Crystal & Symmetry & System & experimental value & Theory & Remark & Result \\
\hline
Cd$_2$Zn$_4$S$_5$Se & R3m, rhombohedral & - & - & HSE06 & - & a 3.969 Å; c lattice constant 58.78 Å; mass density 4.509 g/cm^3; nearest-neighbor distance averaged over all atoms 2.383 Å \\
TaMn$_4$Ru & F$\bar{4}$3m, cubic & -2% biaxial strain in the (111) plane & - & r²SCAN & - & a 6.582 Å; mass density 11.70 g/cm^3; nearest-neighbor distance averaged over all atoms 2.424 Å; d$_{min}$(Mn–first shell) 2.266 Å; largest Mn–ligand distance in the first coordination shell 2.362 Å; out-of-plane strain ε$_⊥$ for the (111) orientation 1.787 % \\
Pt$_2$AgGa$_2$ & P$\bar{3}$m1, trigonal & - & - & r²SCAN & - & a 4.362 Å; c lattice constant 5.204 Å; mass density 12.34 g/cm^3; nearest-neighbor distance averaged over all atoms 2.528 Å \\
MgAl4As4Se & R3m & - & - & HSE06 & - & a 4.039 Å; c lattice constant 50.02 Å; mass density 3.602 g/cm^3; nearest-neighbor distance averaged over all atoms 2.464 Å \\
2H β-GaSe & - & -1.5% uniaxial strain along [1-100] & unstrained GaSe (P63/mmc): a = 3.749, c = 15.907 Å; unstrained GaSe (hexagonal, P63/mmc): density 5.03 g/cm³ & r2SCAN+D3(BJ) & - & a 3.715 Å; c lattice constant 16.16 Å; mass density 5.064 g/cm^3; nearest-neighbor distance averaged over all atoms 2.436 Å; d$_{min}$(Se–first shell) 2.443 Å; largest Se–ligand distance in the first coordination shell 2.453 Å \\
Ca$_2$LaY & P4mm, tetragonal & - & - & r²SCAN & - & a 3.830 Å; c lattice constant 10.67 Å; mass density 3.268 g/cm^3; nearest-neighbor distance averaged over all atoms 3.687 Å \\
PbSnO$_3$ & R$\bar{3}$, rhombohedral & at 9 GPa & PbSnO3 (phase not stated) at ambient pressure: density 8.1 g/cm³ & r²SCAN & - & a 5.417 Å; c lattice constant 17.22 Å; mass density 8.512 g/cm^3; nearest-neighbor distance averaged over all atoms 2.087 Å; d$_{min}$(Sn–first shell) 2.037 Å; largest Sn–ligand distance in the first coordination shell 2.065 Å \\
CaMnF6 & R-3 & -4.5% uniaxial strain along [0001] & unstrained CaMnF6 (LiSbF6 type, R-3): a = 5.21, c = 14.13 Å & HSE06 & doubtful: two programs disagree under PBEsol & a 5.679 Å; c lattice constant 13.43 Å \\
YPdAu$_4$ & F$\bar{4}$3m, cubic & - & - & r²SCAN & - & a 7.708 Å; mass density 14.26 g/cm^3; nearest-neighbor distance averaged over all atoms 2.875 Å \\
ScInSe$_2$ & R$\bar{3}$m, rhombohedral & - & - & PBEsol & - & a 3.858 Å; c lattice constant 22.60 Å; mass density 5.433 g/cm^3; nearest-neighbor distance averaged over all atoms 2.817 Å \\
InAl$_3$AsBi$_3$ & Amm2, orthorhombic & - & - & r²SCAN & - & a 4.468 Å; b lattice parameter 8.868 Å; c lattice constant 12.60 Å; mass density 5.974 g/cm^3; nearest-neighbor distance averaged over all atoms 2.635 Å \\
HfZr$_2$Pd & P4/mmm, tetragonal & - & - & r²SCAN & - & a 3.283 Å; c lattice constant 7.584 Å; mass density 9.492 g/cm^3; nearest-neighbor distance averaged over all atoms 2.949 Å \\
vacancy-ordered double perovskite Rb2TeBr6 & Fm-3m & - & a = 10.774 Å (synchrotron powder X-ray diffraction) & HSE06 & - & a 11.00 Å; mass density 3.882 g/cm^3; nearest-neighbor distance averaged over all atoms 2.963 Å \\
FeBe$_3$ & P4/mmm, tetragonal & - & - & PBEsol & not the ground state & a 3.184 Å; c lattice constant 3.252 Å; mass density 4.175 g/cm^3; nearest-neighbor distance averaged over all atoms 2.251 Å; d$_{min}$(Fe–first shell) 2.251 Å; largest Fe–ligand distance in the first coordination shell 2.276 Å \\
Sc$_3$SeP$_2$ & Immm, orthorhombic & - & - & PBEsol & - & a 3.735 Å; b lattice parameter 5.298 Å; c lattice constant 11.27 Å; mass density 4.107 g/cm^3; nearest-neighbor distance averaged over all atoms 2.602 Å \\
In$_4$Al$_3$P$_6$Sb & Cm, monoclinic & - & - & HSE06 & - & a 13.55 Å; b lattice parameter 4.109 Å; c lattice constant 12.34 Å; mass density 4.119 g/cm^3; nearest-neighbor distance averaged over all atoms 2.442 Å; ∠(a, c) of the conventional cell 95.95 deg \\